Computed values

According to GGA-PBE, lithiophilite (LMP) has a lattice constant a of 10.533 Å, a lattice constant b of 6.141 Å and a lattice constant c of 4.781 Å. Experiment gives LiMnPO4 (Pnma) a = 10.456 Å (olivine, powder XRD, on the paper's own axes). At the GGA-PBE level, beta-disodium disulfide shows a lattice constant a of 4.514 Å and a lattice constant c of 10.301 Å. As measured, Na2S2 (P63/mmc) has a = 4.494, c = 10.228 Å (β, Li2O2 type, X-ray diffraction). At the DFT-LDA level, NiCO3 (space group R-3c) shows a lattice constant a of 4.517 Å and a lattice constant c of 14.174 Å. When it is measured, a = 4.598, c = 14.723 Å (calcite type, 299 K, X-ray diffraction). At the GGA-PBE level, molybdenum germanide (Mo5Ge3) (space group P63/mcm, #193) shows a lattice constant a of 7.455 Å and a lattice constant c of 5.143 Å. According to r²SCAN, InNbO4 (space group P2/c) has a lattice constant a of 4.856 Å, a lattice constant b of 5.799 Å, a lattice constant c of 5.155 Å and a cell angle β of 91.01 degrees. As measured, it has a = 4.836, b = 5.771, c = 5.144 Å (powder X-ray diffraction, on the paper's own axes). At the DFT-LDA level, intermetallic CeIn3 (space group Pm-3m, #221) shows a lattice constant a of 4.572 Å. Experiment gives it a = 4.689 Å (Cu3Au type). At the r²SCAN level, CsYZnSe3 (space group Cmcm) shows a lattice constant a of 4.159 Å, a lattice constant b of 16.092 Å and a lattice constant c of 10.981 Å. In experiments on it, a = 4.141, b = 15.815, c = 10.928 Å (153 K, diffraction, on the paper's own axes). According to r²SCAN, half-Heusler HfCoSb (space group F-43m, #216) has a lattice constant a of 6.021 Å. Measurements on it find a = 6.04 Å. According to GGA-PBEsol, ZrGeTe4 (space group Cmc21) has a lattice constant a of 3.957 Å and a lattice constant b of 15.936 Å. In the lab, it shows a = 3.979, b = 15.93, c = 10.996 Å (150 K, diffraction, on the paper's own axes). According to r2SCAN0, Na2B8O13 (disodium octaborate) (space group P21/c, #14) has a lattice constant a of 8.349 Å, a lattice constant b of 17.709 Å, a lattice constant c of 6.473 Å and a cell angle β of 97.57 degrees. According to GGA-PBEsol, Rb2TeI6 (space group Fm-3m) has a lattice constant a of 11.518 Å. At the BEEF-vdW level, intermetallic CoGa3 (space group P42/mnm, #136) shows a lattice constant a of 6.310 Å and a lattice constant c of 6.532 Å. Experimentally, CoGa3 (P42/mnm) has a = 6.23, c = 6.431 Å. According to BEEF-vdW, D022 tantalum trialuminide has a lattice constant a of 3.856 Å and a lattice constant c of 8.554 Å. When TaAl3 (I4/mmm) is measured, a = 3.839, c = 8.535 Å (D022). At the vdW-DF3-opt2 level, zinc indium sulfide (Zn3In2S6) (space group P3m1, #156) shows a lattice constant a of 3.872 Å and a lattice constant c of 18.278 Å. As measured, it has a = 3.87, c = 18.9 Å (X-ray diffraction). At the RPBE level, γ-CuTi-type TiAg shows a lattice constant a of 2.951 Å and a lattice constant c of 8.320 Å. In experiments on it, a = 2.903 Å. At the BLYP level, ErFeO3 (space group Pnma) shows a lattice constant a of 5.823 Å, a lattice constant b of 7.530 Å and a lattice constant c of 5.273 Å. When it is measured, a = 5.582, b = 7.591, c = 5.263 Å (diffraction, on the paper's own axes).